| Compound | Space group | Functional | Remark | Result | lab value |
|---|---|---|---|---|---|
| PbSnTe2 | R-3m | DFT-HSE06 | - | optical dielectric constant 30.0; RI 5.48; optical anisotropy Δn 0.012; below-bandgap Fresnel reflectance 0.478; αe 28.5 Å³ per formula unit | Pb0.50Sn0.50Te (alloy, Fm-3m): electronic permittivity 39.3 (4.5e+20 carriers per cm³, 300 K, p-type, infrared reflectivity) |
| CdI2-type MgCl₂ | - | DFT-HSE06 | - | optical dielectric constant 2.76; RI 1.66; optical anisotropy Δn 0.070; below-bandgap Fresnel reflectance 0.062; αe 5.84 Å³ per formula unit | MgCl2 (hexagonal): refractive index 1.59 (at 589 nm, lower of two listed values) |
| GaAl2N3 | Cc | DFT-r2SCAN | - | optical dielectric constant 4.61; ε_ionic 3.95; RI 2.15; optical anisotropy Δn 0.002; below-bandgap Fresnel reflectance 0.133; αe 8.40 Å³ per formula unit | GaAl2N3 (alloy, P63mc): refractive index 2.176 (film, in the basal plane, prism coupling at 632.8 nm) |
| nitratine (NaNO₃) | No. 167 | DFT-HSE06 | - | optical dielectric constant 2.17; RI 1.47; optical anisotropy Δn 0.216; below-bandgap Fresnel reflectance 0.037; αe 4.09 Å³ per formula unit | refractive index 1.5 (nitratine, at 589 nm, mean refractive index), size of the birefringence 0.251 (soda-niter, single crystal, at 589 nm) |
| Gd₃NbO₇ | No. 2 | r2SCAN and PBEsol | - | optical dielectric constant 5.22; ε_ionic 37.1; RI 2.28; optical anisotropy Δn 0.077; below-bandgap Fresnel reflectance 0.153; αe 21.1 Å³ per formula unit | - |
| Ba₂NdRuO₆ | No. 12 | DFT-HSE06 | - | optical dielectric constant 5.04; RI 2.24; optical anisotropy Δn 0.011; below-bandgap Fresnel reflectance 0.147; αe 21.1 Å³ per formula unit | - |
| SrCaCrF7 | Pnma | r2SCAN+U and HSE06 | - | optical dielectric constant 2.17; ε_ionic 4.39; RI 1.47; optical anisotropy Δn 0.031; below-bandgap Fresnel reflectance 0.036; αe 9.53 Å³ per formula unit | - |
| Li₁₀B₁₄O₂₅Cl₂ | No. 196 | DFT-HSE06 | - | optical dielectric constant 2.66; RI 1.63; optical anisotropy Δn 0.000; below-bandgap Fresnel reflectance 0.057; αe 37.6 Å³ per formula unit | - |
| Sr₂ZnBiP | No. 11 | r2SCAN and r2SCAN+rVV10 | - | optical dielectric constant 10.3; ε_ionic 7.07; RI 3.21; optical anisotropy Δn 0.917; below-bandgap Fresnel reflectance 0.275; αe 27.6 Å³ per formula unit | - |
| sulfoapatite Ba₁₀(PO₄)₆S | - | DFT-HSE06 | - | optical dielectric constant 2.89; RI 1.70; optical anisotropy Δn 0.009; below-bandgap Fresnel reflectance 0.067; αe 64.5 Å³ per formula unit | - |
| HfFeRuSi | No. 216 | DFT-r2SCAN | - | optical dielectric constant 25.3; ε_ionic 23.7; RI 5.03; optical anisotropy Δn 0.000; below-bandgap Fresnel reflectance 0.446; αe 11.6 Å³ per formula unit | - |
| LiCaCoF₆ | No. 15 | r2SCAN+U and HSE06 | has imaginary modes | optical dielectric constant 2.26; RI 1.50; optical anisotropy Δn 0.022; below-bandgap Fresnel reflectance 0.041; αe 7.74 Å³ per formula unit; highest infrared-active longitudinal optical mode frequency 615 1/cm | - |
| Lu₆IrO₁₂ | No. 148 | r2SCAN and HSE06 | - | optical dielectric constant 4.86; ε_ionic 14.5; RI 2.21; optical anisotropy Δn 0.062; below-bandgap Fresnel reflectance 0.141; αe 32.5 Å³ per formula unit | - |
| CuAlTeSe | No. 24 | DFT-r2SCAN | - | optical dielectric constant 7.84; ε_ionic 1.86; RI 2.80; optical anisotropy Δn 0.017; below-bandgap Fresnel reflectance 0.224; αe 16.2 Å³ per formula unit | - |
| La₃BiSn₄O₁₄ | No. 166 | DFT-HSE06 | - | optical dielectric constant 4.26; RI 2.06; optical anisotropy Δn 0.019; below-bandgap Fresnel reflectance 0.121; αe 38.1 Å³ per formula unit | - |
| GePO3F | P21/c | r2SCAN and r2SCAN+rVV10 | - | optical dielectric constant 2.81; ε_ionic 3.25; RI 1.68; optical anisotropy Δn 0.076; below-bandgap Fresnel reflectance 0.064; αe 7.59 Å³ per formula unit | - |
| KNa₂FeO₃ | No. 62 | r2SCAN+U and HSE06 | - | optical dielectric constant 3.04; RI 1.74; optical anisotropy Δn 0.057; below-bandgap Fresnel reflectance 0.073; αe 9.94 Å³ per formula unit; highest infrared-active longitudinal optical mode frequency 733 1/cm | - |
| Cu₃NbSeS₃ | No. 160 | DFT-r2SCAN | - | optical dielectric constant 6.35; ε_ionic 0.30; RI 2.52; optical anisotropy Δn 0.017; below-bandgap Fresnel reflectance 0.186; αe 25.8 Å³ per formula unit | - |
| Sr₂SnO₄ | No. 138 | DFT-HSE06 | - | optical dielectric constant 3.49; RI 1.87; optical anisotropy Δn 0.005; below-bandgap Fresnel reflectance 0.092; αe 11.3 Å³ per formula unit | - |
| Ba₆TeSe₂S₃ | No. 12 | DFT-HSE06 | - | optical dielectric constant 4.62; RI 2.15; optical anisotropy Δn 0.008; below-bandgap Fresnel reflectance 0.133; αe 55.5 Å³ per formula unit | - |
| LiSO3F | C2/m | r2SCAN and r2SCAN+rVV10 | - | optical dielectric constant 2.12; ε_ionic 1.88; RI 1.46; optical anisotropy Δn 0.039; below-bandgap Fresnel reflectance 0.034; αe 4.74 Å³ per formula unit | - |
| sodalite-type Li₄Ga₃Si₃O₁₂Cl | - | DFT-HSE06 | - | optical dielectric constant 2.45; RI 1.57; optical anisotropy Δn 0.000; below-bandgap Fresnel reflectance 0.049; αe 23.9 Å³ per formula unit | - |
| Sr(VO)₂(PO₄)₂ | No. 43 | r2SCAN+U and HSE06 | - | optical dielectric constant 3.46; ε_ionic 7.22; RI 1.86; optical anisotropy Δn 0.100; below-bandgap Fresnel reflectance 0.091; αe 18.6 Å³ per formula unit | - |
| Y₆TeO₁₂ | No. 148 | DFT-HSE06 | - | optical dielectric constant 3.67; RI 1.92; optical anisotropy Δn 0.027; below-bandgap Fresnel reflectance 0.099; αe 29.0 Å³ per formula unit | - |